First-principles data

Crystal & Symmetry & Method & Atomic volume [A^3/atom] & experiment \\
\hline
TiAl3-type NbGa$_3$ & - & HSE06 & 15.7 & volume 15.65 Å³/atom (293 K, diffraction) \\
tetragonal Ba$_2$Zn$_2$PSbF$_2$ & P4mm & PET-MAD-S 1.6 (machine-learned potential) & 22.2 & - \\
rhombohedral CuGePS & R3m & WC & 18.8 & - \\
GaN & - & PET-OMat-S (machine-learned potential) & 11.8 & volume 11.52 Å³/atom (diffraction) \\
tetragonal InAl$_4$N$_3$As$_2$ & I$\bar{4}$m2 & PET-OMAD-S (machine-learned potential) & 15.2 & - \\
rhombohedral CsAcTeSe & R3m & LAK & 44.0 & - \\
trigonal Hf$_2$PtS$_2$Se$_4$ & P3m1 & rVV10 & 23.6 & - \\
rhombohedral CGe$_2$Si$_2$ & R3m & r2SCAN & 16.9 & - \\